Calculated properties

[DFT-HSE06] rhombohedral WZnCdMgO6 (#146) (remark: doubtful: it includes the strain energy of another functional's geometry): formation energy per atom = -1.93 eV per atom
[MS-PBEl] trigonal Sn2NiAuPd (#156) (remark: doubtful: it includes the strain energy of another functional's geometry): formation energy per atom = -0.30 eV per atom
[rigid-ion Morse (force field)] TiGeSi2O8 (Immm), -0.8% biaxial strain in the (001) plane: V/N = 9.0 A^3/atom
[DFT-r2SCAN] monoclinic ordered HgGa0.5Al0.5 (#12), on the lattice of Zn2GaAl (remark: without LO-TO splitting): highest optical phonon frequency at Γ = 304 cm-1
[PET-OMat-S (machine-learned potential)] NbIrCo (P63/mmc), +3.6% uniaxial strain along [11-20]: E_strained − E_unstrained = 17.45 meV per atom, axial stress under uniaxial loading (tensile positive) = 10.97 GPa
[DFT-HSE06] tetragonal InLa2SrN (#123): V/N = 27.7 A^3/atom
[PET-OMat-S (machine-learned potential)] cubic PdOsSb (#216): frequency of the lowest Γ-point optical mode (negative values denote imaginary frequencies) = 156.5 cm-1
[DFT-HSE06] cubic Al2Ti6N (#225): frequency of the lowest Γ-point optical mode (negative values denote imaginary frequencies) = -152.0 cm-1
[DFT-r2SCAN] rhombohedral InZnAuBa (#160): electronic density of states near the Fermi level (within about 0.2 eV) = 0.730 states/eV per atom, ⟨vF⟩ = 3.933 10⁵ m/s, isotropically averaged Drude plasma energy = 4.365 eV, Drude plasma frequency for light polarized in the basal plane = 4.941 eV, free-carrier plasma energy in the c direction = 2.888 eV, product of resistivity and electron mean free path, averaged over directions = 17.02 10⁻¹⁶ Ω m²
[DFT-HSE06] rhombohedral InSbO3 (#160): formation energy per atom = -1.43 eV per atom
[SevenNet-0 (machine-learned potential)] hexagonal Sn5Mg (#189): frequency of the lowest Γ-point optical mode (negative values denote imaginary frequencies) = 17.88 cm-1
[HSE12] LiAgZnIn (F-43m): electronic density of states near the Fermi level (within about 0.2 eV) = 0.205 states/eV per atom, ⟨vF⟩ = 15.09 10⁵ m/s, G_VRH = 20.03 GPa, Hill Young's modulus EH = 53.97 GPa, elastic stiffness coefficient c11 = 63.22 GPa, elastic stiffness coefficient c12 = 56.80 GPa
[HSE06+D3(BJ)] Pt2S2SeTe (Pm), +0.75% shear strain between [010] and [100]: electronic density of states near the Fermi level (within about 0.2 eV) = 0.115 states/eV per atom, E_strained − E_unstrained = 0.236 meV per atom, shear stress σs = 0.508 GPa
[DFT-r2SCAN] tetragonal SnHgCuAgS4 (#82): V/N = 22.9 A^3/atom
[DFT-r2SCAN] InAl2GaP2Bi2 (Amm2): formation energy per atom = -0.19 eV per atom
[DFT-PBEsol] trigonal Ti6O (#162), +1.2% uniaxial strain along [0001]: frequency of the lowest Γ-point optical mode (negative values denote imaginary frequencies) = 142.4 cm-1
[HISS] tetragonal Sc3CuN2S2 (#115), on the lattice of CuIn3N2S2: calculated lowest direct band-gap energy E_dir = 2.412 eV
[AM05] cubic ordered Ba0.5Sr0.5NbO3 (#225), at 10 GPa: electronic density of states near the Fermi level (within about 0.2 eV) = 0.219 states/eV per atom
[DFT-r2SCAN] tetragonal ordered Mg0.5Cd0.5SiAs2 (#82), -1.2% uniaxial strain along [110]: E_strained − E_unstrained = 0.894 meV per atom, axial stress under uniaxial loading (tensile positive) = -1.015 GPa
[DFT-HSE06] Na2SeS (P63mc): maximum zone-centre vibrational frequency of the computational cell = 370.3 cm-1, energy relative to the composition-weighted average of NaSe and NaS in their P63/mmc forms = 11.37 meV per atom
[DFT-HSE06] cubic Mg2AuHf (#216): calculated bandgap = 0.00 eV
[GAM] RbCdP (P63/mmc): ΘD (elastic) = 219.0 K
[HISS+SOC] Bi2Ga2AlSb5 (R3m): calculated bandgap = 0.00 eV
[DFT-r2SCAN] cubic InPtTiLi (#216): hole eff. mass (directional harmonic avg.) = 0.965 m0
[DFT (LDA)] SrAu2CuGe (Imm2): electronic density of states near the Fermi level (within about 0.2 eV) = 0.406 states/eV per atom
[HSE06+D3(BJ)] orthorhombic AsOF (#33) (remark: without LO-TO splitting): highest optical phonon frequency at Γ = 834 cm-1
[DFT-r2SCAN] γ-TeO2 (P212121): unit-cell edge length b = 4.883 Å, lattice parameter c = 8.783 Å, density = 5.575 g cm⁻³, mean NN distance = 1.875 Å, min. O–1NN distance = 1.859 Å, longest O–X distance (X = first-shell neighbor) = 2.074 Å; vs experimental value: a = 4.351, b = 4.898, c = 8.576 Å (diffraction, on the paper's own axes); TeO2 (α (paratellurite), P41212): density = 6 g/cm³ (single crystal)
[GFN1-xTB (tight binding)] SnGe (P3m1), +0.75% biaxial strain in the (11-20) plane: V/N = 28.5 A^3/atom
[DFT (LDA)] trigonal ordered Cd0.125Hg0.375Zn0.5S (#156) (remark: doubtful: it includes the strain energy of another functional's geometry): formation energy per atom = -0.57 eV per atom
[rVV10] β-GaS (P63/mmc), +2% uniaxial strain along [11-20]: E_strained − E_unstrained = 2.546 meV per atom, axial stress under uniaxial loading (tensile positive) = 1.819 GPa
[N12] AgPbSeF (P4/nmm), -1.5% biaxial strain in the (001) plane, other dimensions held (remark: without LO-TO splitting): highest optical phonon frequency at Γ = 253 cm-1
[DFT-PBEsol] cubic ordered Mg0.25Cd0.5Zn0.25 (#225): V/N = 19.1 A^3/atom